DFT results

Task: estimate the HSE result for hexagonal Gd2O3 in P-3m1 (+1% biaxial strain in the (10-10) plane).
Answer: max. atomic spin moment m_s 6.844 μB

Task: estimate the GGA-PBEsol result for NiPtAl2 in No. 123 (on the lattice of RhPtAl2).
Answer: optical reflectance for 589 nm light 54.32 %, n at 589 nm 2.141, extinction coefficient at 589 nm 2.980, n at 193 nm 1.786 and extinction coefficient at 193 nm 1.981

Task: estimate the r2SCAN-L result for Mg2Hg4SSe5 in No. 156.
Answer: volume per atom 28 Å³ per atom

Task: estimate the r²SCAN result for MgZn2 in No. 15 (+1% biaxial strain in the (001) plane).
Answer: volume per atom 16 Å³ per atom
Experimentally, unstrained MgZn2 (P63/mmc) has a volume of 16.23 Å³/atom (diffraction).

Task: estimate the r²SCAN result for SnHfMoSe6 in No. 156.
Answer: computed electronic band gap 0.0 eV

Task: estimate the r²SCAN result for PtPd5 in P-62m.
Answer: computed electronic band gap 0.0 eV

Task: estimate the r²SCAN result for Sc2ZrTiCo4 in No. 123 (+1.2% biaxial strain in the (100) plane) (remark: doubtful).
Answer: DOS near E_F (about ±0.2 eV) 0.391 states/eV per atom, spin polarization near the Fermi level 58.80 %, max. atomic spin moment m_s 1.305 μB, E_strain 3.258 meV per atom and mean in-plane stress (negative in compression) 2.857 GPa

Q: What does revTPSS give for Zn2SeTe in No. 8?
A: The direction-averaged hole mass m_h (harmonic mean) is 0.246 m0.

Q: What does TASK give for Ba2PtCuSb2 in No. 187 (+3% biaxial strain in the (0001) plane)?
A: The computed electronic band gap is 0.0 eV.

Task: estimate the GGA-PBEsol result for CrTi2HfN4 in R3m.
Answer: net magnetization 0.3 μB per atom

Q: What does BEEF-vdW give for Ba2MgAg3Sn4 in P-4m2?
A: The DOS near E_F (about ±0.2 eV) is 0.474 states/eV per atom.

Task: estimate the r²SCAN result for Ba4GeTeIBr in No. 10.
Answer: volume per atom 43 Å³ per atom

Q: What does r²SCAN give for Nb5Co2 in No. 139?
A: The computed electronic band gap is 0.0 eV.

Task: estimate the r²SCAN result for AgCu4CoSn2 in Pmm2 (-2% biaxial strain in the (010) plane).
Answer: volume per atom 15 Å³ per atom

Task: estimate the rVV10 result for Ir3Ge in No. 221 (on the lattice of Ni3Ge).
Answer: elastic stiffness coefficient c44 375.1 GPa, isotropic Poisson ratio (VRH) 0.350, polycrystalline P-wave velocity 6.989 km s⁻¹, shear sound speed (polycrystalline) 3.356 km s⁻¹ and Debye temperature from elastic wave velocities 495.4 K

Q: What does PET-OMat-S (machine-learned potential) give for Mn2GeSe4 in No. 121 (remark: doubtful: it relaxed to a cell whose proportions differ from the given one's by over 8%)?
A: The G_VRH is 12.75 GPa, the VRH Young's modulus is 33.45 GPa, the isotropic Poisson ratio (VRH) is 0.312, the polycrystalline P-wave velocity is 3.284 km s⁻¹, the shear sound speed (polycrystalline) is 1.718 km s⁻¹ and the Debye temperature from elastic wave velocities is 189.9 K.

Task: estimate the GGA-PBEsol result for MnFe3PtPd in Pmm2 (remark: doubtful).
Answer: DOS near E_F (about ±0.2 eV) 0.868 states/eV per atom, spin polarization near the Fermi level -20.16 %, max. atomic spin moment m_s 2.758 μB, MAE (positive for easy axis) -0.065 meV per atom, magnetocrystalline anisotropy energy density (positive for an easy axis) -0.837 MJ/m³ and orbital magnetic moment μ_L of the most magnetic species 0.064 μB

Q: What does r²SCAN give for Al2AsSb in No. 39?
A: The formation enthalpy is -0.4 eV/atom.

Q: What does evGW0@r2SCAN give for a nanosheet of Pb2SeTe?
A: The optical absorption of the free-standing film at λ = 589 nm is 7.525 % and the optical absorption of the free-standing film at λ = 193 nm is 5.543 %.

Task: estimate the SevenNet-0 (machine-learned potential) result for Hg5S3Se2 in No. 8.
Answer: lowest q = 0 optical phonon frequency ν_opt (minus sign if imaginary) 19.67 cm⁻¹

Q: What does Stillinger-Weber (force field) give for Zn6S5Te in No. 146?
A: The lowest q = 0 optical phonon frequency ν_opt (minus sign if imaginary) is 86.35 cm⁻¹.

Task: estimate the GGA-PBEsol result for Cu3SbS4 in P-43m.
Answer: formation enthalpy -0.3 eV/atom
In experiments on Cu3SbS4 (I-42m), the formation enthalpy is -248 kJ/mol, or -0.321 eV/atom (powder, 298 K, EMF).

Q: What does PET-OMat-S+D3(BJ) (machine-learned potential) give for C28H20N2O4 in No. 15 (at 1.5 GPa)?
A: The volume per atom is 9 Å³ per atom.
Measurements on C28H20N2O4 (C2/c) at ambient pressure find a volume of 9.51 Å³/atom (123 K, diffraction).

Q: What does r2SCAN+rVV10 give for C10H8N2S2 in No. 14 (at 4.5 GPa)?
A: The computed electronic band gap is 2.4 eV.

Q: What does r²SCAN give for Mn4Co5 in No. 139 (remark: doubtful)?
A: The volume per atom is 12 Å³ per atom.

Task: estimate the HSE result for ST12 germanium (+1.5% biaxial strain in the (100) plane).
Answer: optical reflectance for 589 nm light 55.92 %, n at 589 nm 6.078, extinction coefficient at 589 nm 2.248, n at 193 nm 0.999 and extinction coefficient at 193 nm 2.622
Measurements on unstrained Ge (Fd-3m) find a refractive index of 4 (rounded).

Q: What does r2SCAN+D3(BJ) give for 2,5-dithiobiurea (C2H6N4S2) in No. 14 (remark: doubtful)?
A: The direction-averaged hole mass m_h (harmonic mean) is 2.592 m0.

Task: estimate the HSE result for Co4NiVS8 in No. 160 (remark: doubtful).
Answer: computed electronic band gap 0.6 eV

Task: estimate the GGA-PBEsol result for VSn4 in No. 121 (+2% uniaxial strain along [100]).
Answer: DOS near E_F (about ±0.4 eV) 0.631 states/eV per atom, max. atomic spin moment m_s 1.220 μB, E_strain 1.289 meV per atom and σ_uniaxial (tensile > 0) 0.580 GPa

Q: What does r2SCAN+rVV10 give for BiNi2GaO6 in R3 (-3.6% biaxial strain in the (11-20) plane)?
A: The max. atomic spin moment m_s is 1.549 μB.

Task: estimate the HSE result for LaCuAl4Ge2 in R-3m (remark: doubtful: it includes the strain energy of another functional's geometry).
Answer: formation enthalpy -0.4 eV/atom

Q: What does TASK give for Fe3Al2Si in P-3m1 (+2% biaxial strain in the (0001) plane) (remark: doubtful: the run may have ended in a false, metastable or unconverged electronic or spin state)?
A: The DOS near E_F (about ±0.2 eV) is 1.088 states/eV per atom, the spin polarization near the Fermi level is -66.79 % and the max. atomic spin moment m_s is 2.036 μB.